Simulation summary

the learned potential PET-MAD, at its own relaxed structure and not DFT's run on silver selenite in P21/c finished: equilibrium volume predicted by a machine-learned interatomic potential = 14.62 Å^3/atom, ML-potential energy of formation for structures optimised with the same potential = -0.550 eV atom⁻¹, ML-potential decomposition energy (negative if stable, all structures relaxed with the same potential) = 6 meV per atom [lab value: volume = 14.53 Å³/atom (diffraction), formation enthalpy = -365.2 kJ/mol (compiled table of standard thermodynamic values)]
the learned potential PET-MAD, at its own relaxed structure and not DFT's run on molybdenum silicide Mo7Si5 in Pm finished: equilibrium volume predicted by a machine-learned interatomic potential = 14.61 Å^3/atom, ML-potential energy of formation for structures optimised with the same potential = -0.160 eV atom⁻¹, ML-potential decomposition energy (negative if stable, all structures relaxed with the same potential) = 250 meV per atom